DFT results

Q: What does MACE-MPA-0 (machine-learned potential) give for SnHfSi2O8 (Pmmm)?
A: The formation energy per atom is -2.5 eV atom⁻¹.

Task: estimate the DFT (r2SCAN) result for AlB3N4 (P-4m2, #115) (+3% (110) biaxial strain).
Answer: lattice parameter along the a axis 2.685 angstrom, unit cell dimension c 7.999 angstrom, volumetric mass density 3.329 g/cm3, average nearest-neighbor distance ⟨dNN⟩ 1.649 angstrom, shortest Al–neighbor distance in the first coordination shell 1.841 angstrom and first-shell Al bond distance (max.) 1.841 angstrom

Task: estimate the rigid-ion Morse (force field) result for Mg2SiO4 (Fd-3m).
Answer: cell volume per atom 10 Å3/atom
Experiment gives Mg2SiO4 (Fd-3m) a volume of 9.36 Å³/atom (diffraction).

Q: What does AM05 give for Sr2TiFeO6 (Fm-3m)?
A: The near-Fermi-level density of states (DOS, window half-width ≈ 0.2 eV) is 0.324 states/eV per atom, the spin polarisation near the Fermi level is -98.26 % and the largest on-site spin moment is 1.640 μ_B.

Task: estimate the RPBE result for Fe2CoPd (R3m, #160) (in the Fe2CoNi lattice).
Answer: net magnetization 1.8 Bohr magnetons per atom

Q: What does PBE+D3(BJ) give for AlB7P8 (P-6m2, #187)?
A: The cell volume per atom is 16 Å3/atom.

Task: estimate the PET-MAD-S 1.6 (machine-learned potential) result for NaBiSeTe (R3m).
Answer: stiffness matrix element C44 18.02 GPa, polycrystalline Poisson's ratio ν (Hill average) 0.259, longitudinal acoustic velocity (polycrystalline average) 3.067 km s⁻¹, transverse sound velocity vt of the polycrystalline aggregate 1.750 km s⁻¹ and Debye temperature derived from elastic moduli 186.3 K

Task: estimate the DFT-PBEsol result for ordered Sn0.625Si0.375 (P3m1, #156) (+0.75% (0001) biaxial strain).
Answer: relative change in the (0001) interplanar spacing -0.421 %

Task: estimate the DFT-PBEsol result for ReMoO6 (P4/mbm, #127).
Answer: formation energy per atom -1.8 eV atom⁻¹

Task: estimate the DFT-PBEsol result for LaBiAl2O6 (R32, #155) (+1% (0001) biaxial strain).
Answer: cell volume per atom 11 Å3/atom

Q: What does PET-OMat-S (machine-learned potential) give for Mn2OTe (Pmm2) (remark: doubtful: it relaxed to a cell whose proportions differ from the given one's by over 8%)?
A: The bulk modulus B is 60 GPa.

Task: estimate the r2SCAN+D3(BJ) result for TaWS2Se2 (P3m1) (-1.2% biaxial strain in the (0001) plane).
Answer: near-Fermi-level density of states (DOS, window half-width ≈ 0.2 eV) 0.401 states/eV per atom, energy difference ΔE with respect to the unstrained lattice 4.905 meV per atom and average of the two in-plane principal stresses (tension taken as positive) -3.252 GPa

Task: estimate the hybrid DFT (HSE06) result for ordered Cd0.5Hg0.5S0.5Te0.5 (P3m1, #156) (-1% (0001) biaxial strain).
Answer: calculated E_gap 0.0 eV

Q: What does vdW-DF-cx give for Ge5Si3 (Pmm2)?
A: The calculated smallest direct gap is 0.543 eV.

Q: What does PET-OMAD-S (machine-learned potential) give for Cd5Zn3Te8 (Cm)?
A: The wavenumber of the lowest-lying optical phonon at the Brillouin zone centre (negative if imaginary) is 26.47 cm^-1.

Q: What does DFT-PBEsol give for 4H-SiC (P63mc) (-4.5% biaxial strain in the (0001) plane, other dimensions held)?
A: The average nearest-neighbor distance ⟨dNN⟩ is 1.821 angstrom, the shortest Si–neighbor distance in the first coordination shell is 1.821 angstrom and the first-shell Si bond distance (max.) is 1.864 angstrom.

Q: What does DFT-PBEsol give for ordered Cs0.5Rb0.5Br (P-3m1, #164)?
A: The static dielectric constant ε0 is 6.

Task: estimate the DFT-PBEsol result for Ru2B3 (P63/mmc).
Answer: wavenumber of the lowest-lying optical phonon at the Brillouin zone centre (negative if imaginary) 124.0 cm^-1

Task: estimate the DFT (LDA) result for Fe3Co3S8 (R-3m, #166) (biaxially strained by +3% in the (0001) plane, cell otherwise fixed).
Answer: net magnetization 0.3 Bohr magnetons per atom

Q: What does DFT (r2SCAN) give for a free-standing 2D crystal of CoC2N2S2 (uniaxially strained in-plane by +6%, normal to a shortest lattice vector) (remark: doubtful)?
A: The EA is 5.2 eV.

Task: estimate the DFT-PBEsol result for cubic perovskite lead metastannate.
Answer: arithmetic mean of the Voigt and Reuss shear moduli 82.73 GPa, VRH Young's modulus 207.5 GPa, stiffness matrix element C11 256.2 GPa, stiffness matrix element C12 82.99 GPa and stiffness matrix element C44 80.24 GPa

Task: estimate the DFT-PBE result for SnGe2C (P-6m2) (remark: without LO-TO splitting).
Answer: highest Γ-point phonon frequency 605 cm^-1

Task: estimate the SevenNet-0+D3(BJ) (machine-learned potential) result for ordered Ba0.5Sr0.5F2 (P4/mmm, #123).
Answer: total energy with respect to the R-3m-ordered phase -0.702 meV per atom

Task: estimate the r2SCAN+D3(BJ) result for Ca2TiSiO6 (Fm-3m, #225) (+3% (001) biaxial strain).
Answer: energy difference ΔE with respect to the unstrained lattice 22.54 meV per atom and average of the two in-plane principal stresses (tension taken as positive) 11.30 GPa